Simulation summary

According to HSE06 hybrid DFT, a Cu_As center (8-fold site) in NbAs2 (niobium diarsenide) in C2/m (sublattice concentration 1/24) has a calculated E_LUMO − E_HOMO of 0.000 eV. According to r2SCAN meta-GGA, Cd2BeSeTe2(010) surface in Imm2 (slab thickness = 6.4 Å) has a calculated band gap of 1.32 eV. At the DFT (PBEsol) level, orthorhombic nickel germanide(010) surface in Pnma (slab thickness = 6.9 Å) shows an electronic density of states near the Fermi level (within about 0.4 eV) of 0.531 states/eV per atom. According to r²SCAN+D3(BJ), a two-dimensional (2D) nanosheet of ScClI2 in C2/m (2L) has an ionisation energy of 6.61 eV. At the DFT-LDA level, a neutral Sc vacancy (site 1 of 2) in Y2ScInN4 in C2/m (32-atom cell, from the pure elements) (remark: doubtful: it includes the strain energy of another functional's geometry) shows an E_f of 9.46 eV. At the r2SCAN meta-GGA level, Pd13Fe3 in Amm2 shows a lattice parameter along the a axis of 7.683 angstrom, a lattice parameter b of 7.660 angstrom and a cell length c of 7.919 angstrom. According to r2SCAN meta-GGA, the (010) surface of MgCd2STe2 in Cm (6.6 Å film) has an ionisation energy of 5.87 eV. According to optB86b-vdW, a V_In[0] center (next to 2 In, 6 Ni and 1 Sn) in SnInNi2 in Pmm2 (periodic cell with 24 atoms) has an electronic density of states near the Fermi level (within about 0.4 eV) of 0.552 states/eV per atom. According to DFT-LDA, SnNiRhLaSb(100) surface in P4/nmm (slab thickness = 8.8 Å) (remark: doubtful) has an electronic density of states near the Fermi level (within about 0.2 eV) of 0.587 states/eV per atom. At the optB86b-vdW level, BiSnPt2 in P-6m2 (remark: doubtful: it includes the strain energy of another functional's geometry) shows a heat of formation of -0.39 eV/atom. According to HSE06 hybrid DFT, a (010) film of CaMg2Cu2 (about 9 Å thick (on the ordered crystal's own axes), with In for the outermost Mg) (remark: doubtful) has an electronic density of states near the Fermi level (within about 0.2 eV) of 0.576 states/eV per atom. At the HSE12s level, AuPd2Hf(110) surface in P4/mmm (slab thickness = 7.3 Å) (remark: doubtful: it includes the strain energy of another functional's geometry) shows a surface energy γ of 1.39 J m⁻². At the GAM level, a Zr_Sr center in Ga3Pd2Sr in P6/mmm (25% Zr-doped) shows an electronic density of states near the Fermi level (within about 0.4 eV) of 0.463 states/eV per atom. According to DFT (PBEsol), Rh2DySi2 in I4/mmm has an electronic density of states near the Fermi level (within about 0.4 eV) of 1.229 states/eV per atom, a spin polarization ratio near the Fermi energy of -65.94 % and a largest local spin magnetic moment μ_spin of 4.648 μ_B. Measurements on it find an ordered moment of 9.9 μB (for Dy, neutron powder diffraction). At the HSE06+BSE level, Ca2H3F in Pmc21 shows an EB of the lowest-lying direct exciton of 0.821 eV, an energy of the first bright exciton of 4.371 eV and a refractive index n at 589 nm with electron-hole interaction of 2.155. At the MACE-MPA-0 (machine-learned potential) level, PtCoSi2(001) surface in P21 (slab thickness = 14.1 Å) shows a surface energy γ of 1.23 J m⁻². According to vdW-DF-cx, Y2NBi in P4/nmm has an electronic density of states near the Fermi level (within about 0.4 eV) of 0.139 states/eV per atom. According to HSE06 hybrid DFT, the (100) surface of Ca2Pt2In in C2/c (9.7 Å film) has a workfunction of 3.25 eV. According to DFT (PBEsol), a neutral Ta vacancy in TaVO5 in Pmc21 (28-atom cell) has a mean outward relaxation of the nearest neighbours around the defect of -0.005 angstrom and a largest displacement magnitude among host-lattice atoms of 0.807 angstrom. At the HSE06 hybrid DFT level, Zr5CaN6(010) surface in C2/m (slab thickness = 9.7 Å) shows a workfunction of 2.56 eV. According to DFT-LDA, Cd2Zn6S5Te3 in P3m1 has a calculated E_LUMO − E_HOMO of 0.000 eV. According to DFT-LDA, a Ti_Bi[0] center in Bi2CuTi4 in C2/c (periodic cell with 28 atoms) has an electronic density of states near the Fermi level (within about 0.4 eV) of 1.309 states/eV per atom. According to HSE06 hybrid DFT, ZnMgFe4Mn2N2 in I4/mmm has a largest local spin magnetic moment μ_spin of 3.635 μ_B. At the r2SCAN meta-GGA level, a Ta_Cm center in CmO2 in Fm-3m (sublattice concentration 1/8) (remark: doubtful) shows an electronic density of states near the Fermi level (within about 0.4 eV) of 0.487 states/eV per atom and a spin polarization ratio near the Fermi energy of 99.99 %.